Simulation summary

InGa4AlSb6 [P3m1], point defect Zn_Ga (site 2 of 4), on 1 of 12 sublattice sites
functional: DFT (PBE)
unit-cell edge length a: 4.438 Å
c lattice constant: 21.72 Å
⟨dNN⟩ (dopant site, 4-fold coordination): 2.663 Å
relative change in mean atomic volume: -0.436 %

tetragonal lanthanum niobate, (001) facet, film thickness 5.9 Å
functional: DFT (PBE)
surface energy σ: 0.59 J m-2

MnCoSn2 [Fm-3m], point defect Pb_Sn, x_Pb = 25%
functional: DFT (PBEsol)
remark: not the ground state; doubtful
DOS within ~0.4 eV of EF: 1.013 states/eV per atom
largest local spin magnetic moment μ_spin: 3.019 μ_B

Al3P2As [I-4m2], (100) surface, 5.9 Å film
functional: r2SCAN+D3(BJ)
computed minimum direct band gap: 0.796 eV

tantalum mononitride, (10-10)-oriented slab, roughly 8 Å in thickness, outermost Ta sites occupied by V
functional: DFT (PBE)
vacuum work function: 3.21 eV

Lu3GaO6 [R-3], neutral point defect V_Ga (site 2 of 2), periodic cell with 40 atoms
functional: r2SCAN+rVV10
net spin magnetisation per cell: 3 μ_B
largest local spin magnetic moment μ_spin: 0.268 μ_B

wurtzite mercuric sulfide, (11-20) facet, film thickness 10.4 Å
functional: DFT (PBEsol)
remark: doubtful: the cells may differ in a second way, such as a distortion that only some of them made, so their differences needn't come from the stated change
conduction band minimum below the vacuum level: 4.30 eV

AgCu2Al3O6 [C2/m]
functional: DFT (PBEsol)
unit-cell edge length a: 14.22 Å
lattice parameter b: 2.860 Å
c lattice constant: 6.671 Å
D_calc: 5.559 g/cm^3
average nearest-neighbor distance ⟨dNN⟩: 1.887 Å
lattice parameter β (conventional cell): 114.9 degrees

Hf4S3Te5, two-dimensional structure
functional: HSE06 hybrid DFT
remark: doubtful: the step to a band edge, which was taken from another method's bands, may not hold here
computed band gap: 0.00 eV

Ga3AsSb2 [Imm2], (100) facet, film thickness 8.4 Å
functional: WC
conduction band minimum below the vacuum level: 3.83 eV

Al2PAs [R3m], (11-20) facet, film thickness 3.9 Å
functional: r2SCAN meta-GGA
conduction band minimum below the vacuum level: 3.69 eV

rock-salt indium(III) nitride [Fm-3m], (110) facet, film thickness 9.8 Å
functional: revPBE
DOS within ~0.2 eV of EF: 0.140 states/eV per atom

L10 CoPt [P4/mmm]
functional: DFT (PBEsol)
total magnetic moment per atom: 1.10 Bohr magnetons per atom
experiment: net moment 1.2 μB/atom

Ba2PbTiO6 [Cm]
functional: DFT (PBE)
unit-cell edge length a: 8.298 Å
lattice parameter b: 8.298 Å
c lattice constant: 4.366 Å

α-lithium aluminum oxide [R-3m], (11-20) facet, film thickness 8.5 Å
functional: PBE+D3(BJ)
computed band gap: 3.53 eV

cuprite (copper(I) oxide), point defect F_O, on 1 of 8 sublattice sites
functional: DFT-LDA
computed E_gap (HOMO-LUMO): 0.000 eV

Mg2GaAl3O8 [C2/m]
functional: LAK
computed largest energy gap near the Fermi level: 4.863 eV
computed E_gap (HOMO-LUMO): 4.863 eV

PdZnAl4 [I222], neutral point defect Pd_Zn, -1.2% biaxial strain in the (100) plane, 24-atom supercell
functional: DFT (PBE)
DOS within ~0.4 eV of EF: 0.353 states/eV per atom

WMoSTeSe2 [Pm]
functional: PBE+D3(BJ)
formation energy: -0.57 eV per atom

Cd4SSeTe2 [R3m], (11-20) facet, film thickness 11.0 Å
functional: r2SCAN meta-GGA
average nearest-neighbor distance ⟨dNN⟩: 2.650 Å
slab thickness d between the centres of the outermost atoms: 9.883 Å
closest atom–atom distance: 2.471 Å

TiSnO4 [I-4m2], point defect Ta_Sn, on 1 of 5 sublattice sites
functional: DFT (PBE)
remark: doubtful: the moment doesn't fit the electron count, so bands are partly filled on this k-mesh
net spin magnetisation per cell: 0.777 μ_B
largest local spin magnetic moment μ_spin: 0.158 μ_B

In2GaAlN4 [P3m1], (11-20) facet, film thickness 6.7 Å
functional: DFT (PBE)
surface energy σ: 1.24 J m-2

LiAsSe2 [C2/m], Sn substituting for As, 1 in 8
functional: DFT (PBEsol)
unit-cell edge length a: 7.702 Å
lattice parameter b: 7.648 Å
c lattice constant: 5.638 Å
⟨dNN⟩ (dopant site, 3-fold coordination): 2.705 Å
relative change in mean atomic volume: 1.346 %

SrZnAlSi2 [P3m1]
functional: DFT (PBE)
incompressibility: 55 GPa